Computed values

[r2SCAN] TaWMoS6 (P3m1), +1.5% biaxial strain in the (0001) plane: density of states within about 0.2 eV of the Fermi energy = 0.261 states/eV per atom
[PBEsol] GaSnGe2 (Pmm2), at the lattice parameters of SnSiGe2 (remark: doubtful: the k-mesh, or the interpolation on it, may be too coarse): density of states within about 0.2 eV of the Fermi energy = 0.467 states/eV per atom
[PBE] Ni3PtCo3Fe (Pmm2), +2.4% [010] uniaxial strain: density of states within about 0.2 eV of the Fermi energy = 1.018 states/eV per atom, spin polarization ratio near the Fermi energy = -67.26 %, highest spin moment of any atom = 2.561 Bohr magnetons
[r2SCAN] Al2RuB6 (R-3m): density of states within about 0.2 eV of the Fermi energy = 0.436 states/eV per atom
[PBEsol] LiAuGa2 (Fm-3m): density of states within about 0.2 eV of the Fermi energy = 0.269 states/eV per atom, avg. Fermi velocity v_F = 10.50 10⁵ m/s, G_H = 15.71 GPa, VRH Young's modulus = 44.29 GPa, C11 = 85.50 GPa, C12 = 79.55 GPa
[rev-vdW-DF2] MoNBr (P-6m2): density of states within about 0.2 eV of the Fermi energy = 0.877 states/eV per atom
[LDA] SnTe2 (P-3m1): density of states within about 0.2 eV of the Fermi energy = 0.529 states/eV per atom, avg. Fermi velocity v_F = 9.513 10⁵ m/s
[PBE] In2Fe2CSe (P4mm): density of states within about 0.2 eV of the Fermi energy = 0.518 states/eV per atom
[PBE] Mo2Nb2CN3 (P2/m), -1% [010] uniaxial strain: density of states within about 0.2 eV of the Fermi energy = 0.286 states/eV per atom, E_strain = 1.722 meV/atom, σ (uniaxial, tension positive) = -5.144 GPa
[r2SCAN+rVV10] Pb3C2Ge (P3m1), +1.5% [0001] uniaxial strain: density of states within about 0.2 eV of the Fermi energy = 0.222 states/eV per atom
[PBE] GePt3S4 (Pmmm), at the lattice parameters of SnPt3S4: density of states within about 0.2 eV of the Fermi energy = 0.259 states/eV per atom
[PBEsol] bcc In, -2% [111] uniaxial strain: density of states within about 0.2 eV of the Fermi energy = 0.453 states/eV per atom, avg. Fermi velocity v_F = 15.32 10⁵ m/s, E_strain = 0.777 meV/atom, σ (uniaxial, tension positive) = -0.578 GPa
[RPBE] B2 InRh: density of states within about 0.2 eV of the Fermi energy = 0.602 states/eV per atom, avg. Fermi velocity v_F = 3.886 10⁵ m/s
[PBE] Al2Co (P-3m1), at 4 gigapascals: density of states within about 0.2 eV of the Fermi energy = 0.588 states/eV per atom, spin polarization ratio near the Fermi energy = -2.62 %, highest spin moment of any atom = 0.461 Bohr magnetons
[PBEsol] Co2NiAl (Pmmm): density of states within about 0.2 eV of the Fermi energy = 1.234 states/eV per atom, avg. Fermi velocity v_F = 2.037 10⁵ m/s, spin polarization ratio near the Fermi energy = -66.53 %, highest spin moment of any atom = 1.039 Bohr magnetons, isotropically averaged Drude plasma energy = 4.731 eV, direction-averaged ρλ = 8.044 10⁻¹⁶ Ω m²
[r2SCAN] L12 PtPd3 (Pm-3m): density of states within about 0.2 eV of the Fermi energy = 1.842 states/eV per atom, avg. Fermi velocity v_F = 2.757 10⁵ m/s
[r2SCAN] CoTi (Pm-3m), (001) biaxial strain, ε = +0.75%: density of states within about 0.2 eV of the Fermi energy = 0.603 states/eV per atom, avg. Fermi velocity v_F = 4.143 10⁵ m/s, spin polarization ratio near the Fermi energy = 64.65 %, highest spin moment of any atom = 1.384 Bohr magnetons, E_strain = 1.199 meV/atom, mean in-plane stress σ_∥ (positive = tensile) = 2.262 GPa
[PBEsol] Ti3HfSi4 (Pmmm), applied [001]–[100] shear of +2.25%: density of states within about 0.2 eV of the Fermi energy = 0.562 states/eV per atom, E_strain = 3.607 meV/atom, shearing stress (τ) = 3.475 GPa
[rev-vdW-DF2] WSnTe4 (P-6m2), (0001) biaxial strain, ε = +1.5%: density of states within about 0.2 eV of the Fermi energy = 0.389 states/eV per atom, mean in-plane stress σ_∥ (positive = tensile) = 1.592 GPa
[r2SCAN] Li2CuN (P3m1), +4.5% uniaxial strain along [11-20]: density of states within about 0.2 eV of the Fermi energy = 0.077 states/eV per atom
[LAK] PtSnTe4 (P2/m), +1.2% [010] uniaxial strain: density of states within about 0.2 eV of the Fermi energy = 0.312 states/eV per atom
[r2SCAN] GaCu2Sr (R-3m): density of states within about 0.2 eV of the Fermi energy = 0.447 states/eV per atom, avg. Fermi velocity v_F = 6.560 10⁵ m/s
[LDA (VWN)] CaCu5-type Co5La: density of states within about 0.2 eV of the Fermi energy = 1.672 states/eV per atom, spin polarization ratio near the Fermi energy = -75.29 %, highest spin moment of any atom = 1.432 Bohr magnetons; vs expt.: ordered moment 1.76 μB (for Co, 293 K, time-of-flight neutron powder diffraction)
[optB88-vdW] rutile NbO2 (P42/mnm), at 3 gigapascals: density of states within about 0.2 eV of the Fermi energy = 0.474 states/eV per atom
[PBE] rock-salt GaAs: density of states within about 0.2 eV of the Fermi energy = 0.551 states/eV per atom, avg. Fermi velocity v_F = 9.406 10⁵ m/s
[PBEsol] ScHfMg2Ca2Ge4 (Amm2), +1.6% (001) biaxial strain, out-of-plane dimension fixed: density of states within about 0.2 eV of the Fermi energy = 0.363 states/eV per atom, E_strain = 5.097 meV/atom, mean in-plane stress σ_∥ (positive = tensile) = 2.590 GPa
[WC] TiTaC2 (Pmmn), +1.6% uniaxial strain along [100]: density of states within about 0.2 eV of the Fermi energy = 0.305 states/eV per atom
[LDA] FeCo2Ni3 (P2/m), +1.5% biaxial strain in the (001) plane: density of states within about 0.2 eV of the Fermi energy = 1.099 states/eV per atom, spin polarization ratio near the Fermi energy = -62.47 %, highest spin moment of any atom = 2.438 Bohr magnetons, E_strain = 7.135 meV/atom, mean in-plane stress σ_∥ (positive = tensile) = 7.414 GPa
[PBE] Mg3Zr (Pm-3m): density of states within about 0.2 eV of the Fermi energy = 0.940 states/eV per atom, avg. Fermi velocity v_F = 3.429 10⁵ m/s
[PBE] Pd9Fe (P-6m2), at the lattice parameters of FeCo9: density of states within about 0.2 eV of the Fermi energy = 1.349 states/eV per atom, spin polarization ratio near the Fermi energy = 9.97 %, highest spin moment of any atom = 2.366 Bohr magnetons
[PBE] VFeSr2O6 (P4/mmm), at the lattice parameters of Ca2FeVO6: density of states within about 0.2 eV of the Fermi energy = 0.255 states/eV per atom, spin polarization ratio near the Fermi energy = -44.31 %, highest spin moment of any atom = 2.304 Bohr magnetons
[PBE] Pt6ZrHfB (P4mm): density of states within about 0.2 eV of the Fermi energy = 0.304 states/eV per atom